DFT results

1. cadmium zinc sulfide Cd4ZnS5 (R3m): PBEsol0 calculated band gap 2.76 eV
2. SrAgI3Br3 (P1): SOGGA atomic volume 39.1 Å³ per atom
3. Sc3Pd2Au intermetallic (P4/mmm): LDA ΔE_f -0.88 eV atom⁻¹
4. Si3C (C2/m), -0.75% biaxial strain in the (001) plane: HSE near-Fermi-level density of states (DOS, window half-width ≈ 0.2 eV) 0.124 states/eV per atom, strain energy E_s 1.126 meV/atom, mean in-plane stress σ_∥ (positive = tensile) -1.542 GPa
5. rhombohedral ZnIn2S4 (R3m), (0001) biaxial strain, ε = +1%: optB88-vdW+U atomic volume 23.5 Å³ per atom [experiment: unstrained ZnIn2S4 (R3m): volume = 22.65 Å³/atom (diffraction)]
6. TiO2(H): HSE (remark: doubtful: it includes the strain energy of another functional's geometry) ΔE_f -3.16 eV atom⁻¹ [experiment: TiO2 (phase not stated): formation enthalpy = -944 kJ/mol (298 K)]
7. titanium selenide Ti2Se3 (R-3c): HISS (remark: doubtful) calculated band gap 1.47 eV
8. VTaAl6 (P4/mmm): MS-PBEl ΔE_f -0.30 eV atom⁻¹
9. La2Y2TeSe3At4 (Cm): rVV10 ΔE_f -1.59 eV atom⁻¹
10. barium cadmium hydride Ba2CdH6 (P-3m1): DD-PBE0 calculated smallest valence-to-conduction band gap at the same k-point 2.775 eV
11. barium iridium oxide BaIr2O6 (P-31m): LDA bulk modulus K 103 GPa
12. MgZnCdSSe2 (Cc): HSE atomic volume 24.8 Å³ per atom